Calculated properties

[PBEsol] cubic Nb₆FeRh (Pm3̄): mean density of states in a window of roughly ±0.2 eV centred on E_F = 0.757 states/eV per atom, Hill shear modulus = 87.55 GPa, modulus of elasticity (Hill average) = 231.5 GPa, C11 = 409.1 GPa, C12 = 120.7 GPa, C44 = 61.92 GPa
[HSE06] 1T-MoS₂, under 2 GPa pressure: calculated band gap = 0.00 eV
[PBEsol] tetragonal Pb₂FeTaO₆ (P4/mmm), -3.6% (110) biaxial strain (remark: not the ground state): mean density of states in a window of roughly ±0.2 eV centred on E_F = 0.329 states/eV per atom, spin polarisation of the electronic states near the Fermi level = -60.77 %, maximum atom-resolved spin moment = 2.381 Bohr magnetons [observed: unstrained Pb2FeTaO6 (alloy, R3m): ordered moment 3.08 μB (for Fe, 10 K, neutron powder diffraction)]
[r2SCAN] orthorhombic Ca₂Ga₂O₅ (Ima2), +1% (001) biaxial strain (remark: doubtful): hole eff. mass (directional harmonic avg.) = 1.037 m0
[rev-vdW-DF2] monoclinic CuInI₄ (C2/m): volume per atom = 33.5 Å³ per atom
[HSE06+D3(BJ)] monoclinic HfSn₂S₆ (C2/m) (remark: doubtful: it includes the strain energy of another functional's geometry): E_form = -0.98 eV/atom
[HSE06] orthorhombic TaCo (Immm): mean density of states in a window of roughly ±0.2 eV centred on E_F = 0.495 states/eV per atom, Hill shear modulus = 89.93 GPa, modulus of elasticity (Hill average) = 241.3 GPa, relative total energy (Pnma phase taken as zero) = 70.95 meV per atom, Poisson's ratio (Voigt–Reuss–Hill average) = 0.342, longitudinal sound velocity v_l (polycrystalline) = 5.139 km s⁻¹
[LDA] CoCu3 (Pm-3m), spins parallel: maximum atom-resolved spin moment = 1.110 Bohr magnetons
[PBEsol] trigonal Sr₆IrO (P3̄1m), uniaxial [0001] strain of -0.8%: volume per atom = 38.2 Å³ per atom
[HSE06] LiCa2AgCl6 (R3), +1% biaxial strain in the (0001) plane: lattice constant a = 6.890 Å, c = 18.45 Å, mass density = 2.677 g/cc, mean nearest-neighbour distance = 2.622 Å, minimum first-shell coordination distance d_min of Cl = 2.532 Å, maximum distance from Cl to its first-shell neighbors = 3.048 Å
[r2SCAN] Ta2Se3 (P21/m), +3% biaxial strain in the (001) plane: lattice constant a = 6.810 Å, b lattice parameter = 3.528 Å, c = 9.206 Å, mass density = 9.361 g/cc, mean nearest-neighbour distance = 2.582 Å, minimum first-shell coordination distance d_min of Se = 2.525 Å [observed: Ta2Se3 (P21/m): a = 6.495, b = 3.408, c = 9.206 Å (cell quoted from ICSD 42982, on the paper's own axes); unstrained Ta2Se3 (Mo2S3 type, P21/m): density 10.04 g/cm³ (X-ray density, X-ray diffraction)]
[r²SCAN+D3(BJ)] TaTi2Se4Te2 (P3m1): E_form = -0.88 eV/atom
[r²SCAN+D3(BJ)] 3R-Nb₂CS₂: E_form = -1.10 eV/atom
[HSE06] chalcopyrite CdSiP₂, +1.5% (001) biaxial strain: ε_zz (z normal to the (001) plane) = -1.830 %
[PBEsol] FeMoB2 (Amm2): E_form = -0.43 eV/atom
[HSE06] tetragonal Mg₂SnSiAs₄ (I4̄), +2% (100) biaxial strain: energy at which optical absorption first reaches 10 per micrometre = 2.525 eV, 589 nm reflectivity = 30.01 %, real refractive index (589 nm) = 3.417, extinction coefficient k at 589 nm = 0.140, real refractive index (193 nm) = 1.776, extinction coefficient k at 193 nm = 2.353
[r2SCAN] orthorhombic Lu₄CO₃ (Cmmm), -1.5% (001) biaxial strain: maximum distance from O to its first-shell neighbors = 2.399 Å, ε_zz (z normal to the (001) plane) = 0.869 %
[PBEsol] rhombohedral CaSiH₆ (R3̄): volume per atom = 8.8 Å³ per atom
[rev-vdW-DF2] CF5NS2 (P-1), +2% biaxial strain in the (100) plane, other dimensions held (remark: doubtful): hole eff. mass (directional harmonic avg.) = 6.598 m0
[r2SCAN] BAlN2 (Pca21): hole eff. mass (directional harmonic avg.) = 0.636 m0
[rSCAN] FeIr3 (Pm-3m), on the lattice of UIr3: mean density of states in a window of roughly ±0.2 eV centred on E_F = 1.021 states/eV per atom, average Fermi velocity = 3.601 10⁵ m/s, spin polarisation of the electronic states near the Fermi level = -3.64 %, maximum atom-resolved spin moment = 3.494 Bohr magnetons
[PBEsol+SOC] rhombohedral TlBiF₆ (R3̄): electron effective mass = 1.54 m0
[PBEsol] orthorhombic TiCoGe (Pnma): mean density of states in a window of roughly ±0.4 eV centred on E_F = 0.771 states/eV per atom
[MS2] monoclinic InSbS₂ (C2/m): electron effective mass = 0.18 m0
[r2SCAN] tetragonal Zr₂OF₅ (I4/mmm): mean density of states in a window of roughly ±0.2 eV centred on E_F = 0.476 states/eV per atom
[TPSS] cubic Ba₂YNbO₆ (Fm3̄m), +2.4% (001) biaxial strain (remark: doubtful): electron effective mass = 0.72 m0
[LDA] tetragonal PdAuSn₄ (P4/mmm): volume per atom = 23.3 Å³ per atom
[vdW-DF3-opt1] trigonal Hf₂PtS₄Te₂ (P3m1): E_form = -1.10 eV/atom
[MACE-MPA-0 (machine-learned potential)] Zr2AlO5 (Cmcm): Hill shear modulus = 23.70 GPa, modulus of elasticity (Hill average) = 67.42 GPa, Poisson's ratio (Voigt–Reuss–Hill average) = 0.423, longitudinal sound velocity v_l (polycrystalline) = 6.156 km s⁻¹, transverse acoustic velocity v_T in polycrystalline form = 2.253 km s⁻¹, Debye temperature from elastic constants = 325.0 K
[DD-RSH-CAM] tetragonal AgBGeS₄ (I4̄): calculated lowest direct bandgap = 3.691 eV, median optical excitation energy = 7.285 eV
[HSE06+D3] orthorhombic C₂HCl₅ (Pnma), under 1 GPa pressure: volume per atom = 20.3 Å³ per atom
[PBE0] CuAu-ordered CuInS2 (P-4m2), +1.6% biaxial strain in the (001) plane: energy at which optical absorption first reaches 10 per micrometre = 2.442 eV, 589 nm reflectivity = 22.43 %, real refractive index (589 nm) = 2.746, extinction coefficient k at 589 nm = 0.355, real refractive index (193 nm) = 2.405, extinction coefficient k at 193 nm = 1.525 [observed: unstrained CuInS2 (chalcopyrite, I-42d): refractive index 2.6]